First-principles data

DFT-PBE gives Si_As in InAlAsP in P3m1, no. 156 (on 1 of 9 sublattice sites) (remark: doubtful) a net spin moment of the cell of 0.132 μB and a largest spin moment on one atom of 0.010 μB. MACE-MPA-0 (machine-learned potential) gives GeSe₂ in Fdd2, no. 43 a volume of 31.4 Å³/atom. optB88-vdW predicts that a nanosheet of BN in Fmm2, no. 42 (thickness of 3 layers) has a cleavage energy of 0.46 J/m2. DFT (LDA) predicts that titanium aluminum silicide (Ti₄AlSi₃) in Pm, no. 6 (remark: doubtful: it includes the strain energy of another functional's geometry) has a formation energy of -0.70 eV/atom. DFT-PBEsol predicts that titanium chromium tantalum oxide (TiCrTa₂O₈) in Imm2, no. 44 has a theoretical band gap of 0.00 eV. SevenNet-0 (machine-learned potential) gives BaSrHfTiO₆ in I-4, no. 82 (remark: doubtful: the cell and its end members may not have kept one structure) an energy of mixing from BaSrHf2O6 and BaSrTi2O6 in the I-42m structure of 5.717 meV/atom. Experiment gives CaAg (Cmcm) a volume of 27.22 Å³/atom (diffraction). PW91 predicts that CaAg intermetallic in P4/mmm, no. 123 has a volume of 25.5 Å³/atom. DFT-r2SCAN gives Zn_Ge in W₂GeSi₃ in P2/m, no. 10 (on 1 of 4 sublattice sites) a substitution energy of 0.22 eV.